DFT results

| Compound | Symmetry | observed | Theory | Result |
|---|---|---|---|---|
| rock-salt baria | Fm-3m | electronic permittivity 3.83, refractive index 1.98 (at 589 nm, made by fusion) | AM05 | ε∞ (isotropic average) 4.201; n_avg (long-wavelength limit, mean over directions) 2.050; ne − no 0.000 |
| Ga1 Ni1 Y1 | P6_3/mmc | - | PET-OMat-S (machine-learned potential) | softest optical mode frequency at q = 0 (negative if unstable) 90.33 cm-1 |